DFT results

| Formula | Symmetry | Case | Theory | Remark | Result | lab value |
|---|---|---|---|---|---|---|
| magnesium sulphate | I-4, No. 82 | - | PET-OMAD-S (machine-learned potential) | - | mean atomic volume 17.5 Å^3/atom | MgSO4 (Pnma): volume = 11.35 Å³/atom (293 K, diffraction) |
| ordered Hf0.8Ti0.2Zn(110) surface | P4/mmm, No. 123 | t_film = 9.1 Å | r2SCAN meta-GGA | - | work function Φ 4.27 eV | - |
| Hf4TaNb3N4 | I4mm | - | HSE06 hybrid DFT | - | mean atomic volume 14.1 Å^3/atom | - |
| Sr2N2Cl | C2/c | (010) surface, 8.1 Å film | r2SCAN+SOC | - | VBM depth below vacuum 1.75 eV | - |
| SrPd2Ga3 | P6/mmm, No. 191 | neutral vacant strontium site, 36-atom supercell, referenced to the pure elements | HSE06 hybrid DFT | doubtful: it includes the strain energy of another functional's geometry | formation energy E_f 3.19 eV | - |
| ZnSb2 | P4_32_12, No. 96 | - | HSE06 hybrid DFT | - | calculated band-gap energy 1.37 eV | - |
| BiS2 | C2/m | - | r2SCAN+D3(BJ) | doubtful | harmonic average of the effective mass of holes over crystal directions 0.323 m₀ | - |
| Pt2SbSe3 | P-3, No. 147 | indium substitutional on antimony, site fraction 1/6 | SG4 | - | electronic DOS in a window of about ±0.4 eV centered on the Fermi energy 0.379 states/eV per atom | - |
| W2Si | Fddd | Al substituting for Si, 1 in 12 | DFT-LDA | - | electronic DOS in a window of about ±0.4 eV centered on the Fermi energy 0.513 states/eV per atom | - |
| YTiF6(001) surface | Fm-3m, No. 225 | t_film = 12.4 Å | DFT (PBEsol) | - | work function Φ 3.64 eV | - |
| Au3CuIn(001) surface | P2_1/c, No. 14 | t_film = 4.2 Å | HSE06 hybrid DFT | - | work function Φ 4.70 eV | - |
| VFe3 | Fmmm | - | PBEsol+DMFT | - | maximum PM-phase persistent d-shell moment 1.555 μ_B; max. instantaneous d moment 2.267 μ_B; quasiparticle mass enhancement 3.154 | - |
| Na2CdSiS4 | I-42m, No. 121 | - | AM05 | - | harmonic average of the effective mass of holes over crystal directions 1.063 m₀ | - |
| BaSrMgH6 | P3m1, No. 156 | - | DFT (PBEsol) | - | bulk elastic modulus 45 GPa | - |
| ZnCd5Se3Te2S | Pm | - | HLE17 | - | average electron effective mass 0.15 m₀ | - |
| NaFeO6I(11-20) surface | P312, No. 149 | t_film = 5.0 Å | DFT (PBEsol) | - | VBM depth below vacuum 6.30 eV | - |